When SnSiO4 [F-43m] is calculated with DFT-PBEsol, the shear modulus (Hill average) is 22.29 GPa, the Young's modulus (Hill average) is 62.71 GPa, the elastic constant C11 is 126.9 GPa, the elastic constant C12 is 104.7 GPa and the elastic constant C44 is 35.48 GPa.
We ran DFT-PBEsol on Zr10AlIn6Sn [P-31m] and found that its density of states within about 0.4 eV of the Fermi level is 0.967 states/eV per atom.
When ZrMoN2 [P-3m1] (P-3m1 atomic arrangement with 8% mixed pairs) is calculated with DFT-r2SCAN, the density of states within about 0.4 eV of the Fermi level is 0.430 states/eV per atom and the energy relative to the P3m1 order is 11.40 meV/atom.
We ran MACE-MPA-0 (machine-learned potential) on SnSi2 [Imm2] ([010]–[001] shear strain: +3.38%) and found that its energy relative to the unstrained cell is 3.446 meV/atom and its shear stress is 1.302 GPa.
In experiments on CuZn (Pm-3m), a = 2.94 Å (β-brass, CsCl type, 298 K) and the density is 8.32 g/cm³ (zhanghengite, calculated from X-ray cell). When β-brass (CuZn) [Pm-3m] is calculated with DFT-r2SCAN, the lattice constant a is 2.923 Å, the density is 8.572 g/cm³, the mean distance to the nearest neighbour is 2.531 Å, the shortest distance from Cu to its first shell of neighbours is 2.531 Å and the longest distance from Cu to its first shell of neighbours is 2.531 Å.
When Ga2PAs [Pmn21] (-1% (001) biaxial strain) is calculated with PBEsol+D3, the hole mass (harmonic mean over directions) is 0.157 m_e.
We ran PET-OMat-S (machine-learned potential) on CdHgZnS3 [Imm2] and found that its volume is 24.3 Å³/atom.
When Zn3InGaO6 [R3m] (uniaxially strained by +1% along [0001]) is calculated with MACE-MPA-0 (machine-learned potential), the volume is 12.4 Å³/atom.
When Co4HfZrSi4 [C2/m] (-0.75% (100) biaxial strain) is calculated with DFT-PBEsol, the density of states within about 0.2 eV of the Fermi level is 0.502 states/eV per atom.
When Ga4Te3Se [P3m1] (+1.5% (0001) biaxial strain) is calculated with PET-OMAD-S+D3(BJ) (machine-learned potential), the volume is 27.3 Å³/atom.
We ran DFT (LDA) on WGe2SiO8 [Imm2] (pressurized to 4 GPa) and found that its volume is 9.3 Å³/atom.
When LaLuTa2S8 [Cm] is calculated with r2SCAN+rVV10, the electron effective mass is 0.43 m_e.
We ran SevenNet-0 (machine-learned potential) on ZnZrO3 [R3c] and found that its bulk modulus is 165 GPa.
Measurements on TiN (Fm-3m) find a shear modulus of 192 GPa (cubic), a Young's modulus of 450 GPa (298 K), a C11 of 625 GPa (cubic) and a C12 of 165 GPa (cubic). We ran DFT-PBE on rock-salt TiN [Fm-3m] and found that its density of states within about 0.2 eV of the Fermi level is 0.424 states/eV per atom, its mean Fermi velocity is 7.035 10⁵ m/s, its shear modulus (Hill average) is 185.0 GPa, its Young's modulus (Hill average) is 453.5 GPa, its elastic constant C11 is 571.1 GPa and its elastic constant C12 is 128.0 GPa.
When Na2TiMoO6 [R3] (-1.5% (0001) biaxial strain) is calculated with DFT-PBEsol, the theoretical band gap is 2.05 eV.
When RuRh3Co2 [C2/m] (-1.2% biaxial strain in the (001) plane) is calculated with DFT-PBEsol, the theoretical band gap is 0.00 eV.
We ran DFT-PBE on Ni2In3 [P-3m1] (+1% (0001) biaxial strain) (remark: without LO-TO splitting) and found that its highest zone-center phonon is 201 cm-1.
We ran HSE06@PBE on Mg2ZnO3 [P-6m2] (uniaxially strained by +2.4% along [1-100]) and found that its theoretical band gap is 3.49 eV.
We ran optB88-vdW on HfVRe [Imma] (+2% uniaxial strain along [100], other dimensions held) and found that its density of states within about 0.2 eV of the Fermi level is 0.535 states/eV per atom.
When Cd3Be3S5Se [P3m1] (uniaxially strained by +2% along [0001]) is calculated with HSE06@PBE, the theoretical band gap is 2.37 eV.
As measured, unstrained GeO2 (rutile-type, P42/mnm) has a highest zone-centre phonon of 873 cm⁻¹ (300 K, micro-Raman spectroscopy). When alpha-cristobalite GeO2 (-1.2% (001) biaxial strain) is calculated with PET-OMat-S (machine-learned potential) (remark: without LO-TO splitting), the highest zone-center phonon is 887 cm-1.
When AuBiTeSe [R3m] is calculated with DFT-PBE, the volume is 26.8 Å³/atom.
In the lab, unstrained SrZrO3 (Pnma) shows a volume of 13.79 Å³/atom (diffraction). We ran WC on cubic SrZrO3 [Pm-3m] (+3% biaxial strain in the (111) plane) and found that its volume is 14.7 Å³/atom.
In the lab, unstrained CaMn2Sb2 (P-3m1) shows an ordered moment of 3.4 μB (for Mn, neutron diffraction). We ran BLYP on CaMn2Sb2 [P-3m1] (-1.6% (0001) biaxial strain) and found that its largest spin moment on one atom is 3.966 μB, its energy relative to the unstrained cell is 3.579 meV/atom and its mean in-plane stress, positive in tension is -1.292 GPa.
We ran MACE-MPA-0 (machine-learned potential) on ScCu2InO4 [P-3m1] (+1% (0001) biaxial strain) and found that its volume is 13.9 Å³/atom.
We ran DFT-PBEsol on TiW4 [Fmmm] (+0.8% (001) biaxial strain) and found that its volume is 15.8 Å³/atom.
When TaNbW2 [F-43m] (pressurized to 3 GPa) is calculated with DFT-PBE, the lowest optical phonon at the zone centre (negative if imaginary) is 162.5 cm⁻¹.
When Ba0.5Sr0.5TiO3 (alloy, Pm-3m) is measured, the optical gap is 3.05 eV (film, spin-coated at 5500 rpm on Si, annealed at 850 C, Tauc plot from reflectance). We ran PBE0+D3(BJ)-ATM on BaSrTi2O6 [P4mm] (+0.8% (001) biaxial strain) and found that its theoretical band gap is 4.00 eV.
When HfZrN2 [P4/mmm] (+1% (001) biaxial strain) is calculated with DFT-PBEsol, the lowest optical phonon at the zone centre (negative if imaginary) is 173.2 cm⁻¹.
We ran PET-OMat-S (machine-learned potential) on ZrWGe2Si2 [Amm2] and found that its formation energy is -0.19 eV/atom.
As measured, unstrained Au3Cu (Pm-3m) has a volume of 17.07 Å³/atom (diffraction). We ran PBEsol+D3(BJ) on Au3Cu [Pm-3m] (+1% biaxial strain in the (001) plane) and found that its volume is 15.5 Å³/atom.
We ran DFT-PBE on TaMo [Cmmm] and found that its density of states at the Fermi level is 0.713 states/eV per atom, its mean Fermi velocity is 6.495 10⁵ m/s, its shear modulus (Hill average) is 78.00 GPa, its Young's modulus (Hill average) is 209.8 GPa, its Poisson's ratio (Hill average) is 0.345 and its longitudinal speed of sound in a polycrystal is 4.918 km/s.